DFT results

* GaCu2Se3 (Imm2): r2SCAN meta-GGA average volume per atom 21.3 Å³/atom
* Rb2KAsF6 (Fm-3m): r2SCAN meta-GGA average volume per atom 18.7 Å³/atom
* Mg5Al(OH)13·4H2O (P1): r2SCAN+rVV10 average volume per atom 8.3 Å³/atom
* ZnAuAgBa2 (P21/m): r2SCAN meta-GGA average volume per atom 31.8 Å³/atom
* Bi2Eu (Cmcm): r2SCAN+rVV10 average volume per atom 31.2 Å³/atom
* Np2Na2RbO7 (P-1): r2SCAN+U average volume per atom 15.2 Å³/atom
* AgMgY (P-62m): r2SCAN meta-GGA average volume per atom 23.5 Å³/atom; vs lab value: volume 23.37 Å³/atom (diffraction)
* Au2AgPt (Cmmm): r2SCAN meta-GGA average volume per atom 16.8 Å³/atom
* Zr2ScN3 (P-3m1): r2SCAN meta-GGA average volume per atom 11.8 Å³/atom
* Ag3TaBr2Cl6 (C2/m): r2SCAN+rVV10 average volume per atom 25.4 Å³/atom
* PdSr2Si3 (P6/mmm): r2SCAN meta-GGA average volume per atom 23.1 Å³/atom
* TaEu2CaO6 (P21/c): r2SCAN meta-GGA average volume per atom 13.7 Å³/atom
* RhMgDy4 (F-43m): r2SCAN meta-GGA average volume per atom 26.6 Å³/atom
* Au3Cu12Ni (P4/mmm): r2SCAN meta-GGA average volume per atom 12.5 Å³/atom
* Mo5V (Cmmm): r2SCAN meta-GGA average volume per atom 15.2 Å³/atom
* AgLiBr2 (P3m1): r2SCAN+rVV10 average volume per atom 27.0 Å³/atom
* Na2ZrGeSe4 (P2/m): r2SCAN meta-GGA average volume per atom 23.6 Å³/atom
* Ba2Pd7In12 (P-6): r2SCAN meta-GGA average volume per atom 22.2 Å³/atom
* C11H8BrN3O3 (P21): r2SCAN+rVV10 average volume per atom 10.7 Å³/atom
* Sn4Pt2CaBa (Amm2): r2SCAN meta-GGA average volume per atom 25.5 Å³/atom
* SnRb2IBr5 (I4mm): r2SCAN+rVV10 average volume per atom 34.8 Å³/atom
* PtSr2 (P-62m): r2SCAN meta-GGA average volume per atom 30.9 Å³/atom
* NbFeNiO4F2 (Pm): r2SCAN+U average volume per atom 11.2 Å³/atom
* K2BaCd2Te4 (C2/m): r2SCAN+rVV10 average volume per atom 37.5 Å³/atom